Computed values

Q: What does HSE06 give for layered perovskite TiLaLiO4?
A: The calculated VBM–CBM gap is 4.03 eV.

In experiments on MnF2 (phase not stated), the band gap is 9.9 eV (polymorph uncertain).
Q: What does r2SCAN+U+rVV10 give for cotunnite-type manganous fluoride?
A: The calculated VBM–CBM gap is 4.30 eV.

Q: What does DD-r2SCANH give for VLi4O4F [P21, monoclinic]?
A: The calculated VBM–CBM gap is 8.00 eV.

Q: What does HSE06 give for TlCdI2Cl [Pmc21]?
A: The calculated VBM–CBM gap is 2.07 eV.

Q: What does r2SCAN give for AuTi2C MAX phase?
A: The calculated VBM–CBM gap is 0.00 eV.

Q: What does HSE06 give for GaYCs2Br6 [Fm-3m, cubic]?
A: The calculated VBM–CBM gap is 3.79 eV.

Task: estimate the r2SCAN+rVV10 result for Zn3Li2NaP3 [R3m, rhombohedral].
Answer: calculated VBM–CBM gap 1.45 eV

Q: What does DD-r2SCANH give for NaLiBeF4 [P63]?
A: The calculated VBM–CBM gap is 13.30 eV.

Experimentally, BiOF (P4/nmm) has a band gap of 3.93 eV (powder, diffuse reflectance).
Q: What does HSE06 give for zavaritskite (bismuthyl fluoride)?
A: The calculated VBM–CBM gap is 4.50 eV.

Task: estimate the r2SCAN result for Ni3FeH [Pm-3m, cubic].
Answer: calculated VBM–CBM gap 0.00 eV

Task: estimate the r2SCAN+U result for MnBeSiO4 [I-4, tetragonal].
Answer: calculated VBM–CBM gap 4.00 eV

Task: estimate the r2SCAN result for Ga2InY2 [P4/mbm, tetragonal].
Answer: calculated VBM–CBM gap 0.00 eV